Formula	Symmetry	System	lab value	Theory	Remark	Result
Rh8Ge	I4/mmm	-	-	r2SCAN meta-GGA	-	K0 263 GPa
TaNi3	Pmmn	+2% uniaxial strain along [100]	-	DFT (PBEsol)	-	density of states N(E) averaged over approximately EF ± 0.2 eV 0.614 states/eV per atom; energy relative to the unstrained structure 4.478 meV atom⁻¹; σ_uniaxial (tensile > 0) 6.083 GPa
Nb5CuAl4	P4/mmm, no. 123	-	-	SevenNet-l3i5 (machine-learned potential)	-	E_form -0.27 eV atom⁻¹
Ta4Ir	I4/m, no. 87	-	-	DFT-LDA	-	density of states N(E) averaged over approximately EF ± 0.2 eV 0.586 states/eV per atom
BaLa2Ir	R-3m	+1% biaxial strain in the (0001) plane	-	r2SCAN+SOC	-	cell volume per atom 42.0 Å³/atom
VAu2	Cmcm	-1% biaxial strain in the (001) plane	-	r2SCAN meta-GGA	-	density of states N(E) averaged over approximately EF ± 0.4 eV 0.615 states/eV per atom; maximum site-projected spin moment 2.126 Bohr magnetons
FeNiAs	P-62m, no. 189	-	-	SevenNet-0 (machine-learned potential)	-	cell volume per atom 12.5 Å³/atom
CrMnPt6	P4/mmm, no. 123	+1% biaxial strain in the (110) plane	-	r2SCAN meta-GGA	-	lattice constant a 3.912 Å; cell length c 7.878 Å; density 17.60 g cm⁻³; average nearest-neighbour interatomic distance 2.740 Å; minimum first-shell distance around Pt 2.740 Å; distance from platinum to the furthest atom in its first coordination sphere 2.792 Å
In2Al4As5P	P3m1	-	-	SevenNet-l3i5 (machine-learned potential)	without LO-TO splitting	ω_max(Γ) 355 cm⁻¹
GaAl5P4As2	Cm, no. 8	+2% biaxial strain in the (001) plane	-	DFT (PBEsol)	-	harmonic mean of the directional hole effective masses 0.337 mₑ; energy relative to the unstrained structure 7.306 meV atom⁻¹; average of the two in-plane principal stresses (tension taken as positive) 2.733 GPa
AgF2	Cmce, no. 64	-	AgF2 (alpha-AgF2, Pbca): band gap = 2.2 eV (ceramic, spectroscopic ellipsometry)	TM	-	calculated band-gap energy 0.00 eV
HfTi3Si2C6	P3m1	-	-	vdW-DF-cx	-	calculated band-gap energy 0.71 eV
Li3VO4	I-42m, no. 121	-	-	RPA@r2SCAN	doubtful: it includes the strain energy of another functional's geometry	E_form -2.46 eV atom⁻¹
Mn4Co2GaSi	P-4m2	+2.4% biaxial strain in the (001) plane, other dimensions held	-	r2SCAN meta-GGA	-	calculated band-gap energy 0.00 eV
NbCo2Ge	Fm-3m, no. 225	-	-	HSE06 hybrid DFT	-	calculated band-gap energy 0.00 eV
ScPt5Sb	P4/mmm, no. 123	+1.2% uniaxial strain along [100]	-	r2SCAN meta-GGA	-	cell volume per atom 17.4 Å³/atom
Ni2Pd4Cu3Sn3	P3m1	-	-	LAK	doubtful: it includes the strain energy of another functional's geometry	E_form -0.11 eV atom⁻¹
Au2In2Bi	P3m1	-	-	DFT-LDA	-	calculated band-gap energy 0.00 eV
Na3TaF8	C2/c	-	-	LMBJ	-	calculated direct band gap 7.873 eV
NaHfPO5	C2/c, no. 15	-	-	HSE06 hybrid DFT	doubtful: two programs disagree under PBEsol	cell length c 7.443 Å; ⟨d⟩ from the Hf site to its 6 NNs 2.069 Å
Hf2ZrNi4Si4	Immm, no. 71	-	-	HSE06 hybrid DFT	-	cell volume per atom 13.9 Å³/atom
AlAu3O6	C2/m	-1% uniaxial strain along [010]	-	HSE06 hybrid DFT	doubtful: two programs disagree under PBEsol	cell volume per atom 12.2 Å³/atom
Nb5IrGa2	I4/mmm, no. 139	-	-	DFT (PBEsol)	-	E_form -0.21 eV atom⁻¹
ZnY2Pd3	P4/mmm, no. 123	-	-	r2SCAN+SOC	doubtful: the k-mesh, or the interpolation on it, may be too coarse	density of states N(E) averaged over approximately EF ± 0.2 eV 0.459 states/eV per atom
Hf2TiSe4Te2	C2/m	-	-	r2SCAN-L	-	density of states N(E) averaged over approximately EF ± 0.2 eV 0.247 states/eV per atom
KPH	P1, no. 1	-1.5% uniaxial strain along [100]	-	GW (G₀W₀@r2SCAN)	-	calculated direct band gap 3.677 eV
Rb2GeBr4	I4/mmm, no. 139	-	-	r2SCAN meta-GGA	without LO-TO splitting	ω_max(Γ) 127 cm⁻¹
Rh2O3(II)-type Ga2O3	-	-	Ga2O3 (β, C2/m): smallest direct gap = 4.9 eV (ARPES)	DFT (PBEsol)	-	calculated direct band gap 2.570 eV
Ba3Mg3In2Ga	P-62m	+3% biaxial strain in the (11-20) plane	-	r2SCAN+SOC	doubtful	energy relative to the unstrained structure 7.724 meV atom⁻¹
YZn2In	Cmcm, no. 63	on the lattice of YZn2Al	-	DFT-LDA	-	density of states N(E) averaged over approximately EF ± 0.2 eV 0.319 states/eV per atom
ScPd5As	P4/mmm	-	-	DFT (PBEsol)	-	density of states N(E) averaged over approximately EF ± 0.2 eV 0.228 states/eV per atom; isotropic shear modulus μ (Hill approximation) 66.98 GPa; E_Hill 177.6 GPa; single-crystal elastic constant C11 240.6 GPa; single-crystal elastic constant C12 141.8 GPa; single-crystal elastic constant C13 128.6 GPa
CuZrN2	P3m1, no. 156	-	-	BLYP	-	cell volume per atom 12.7 Å³/atom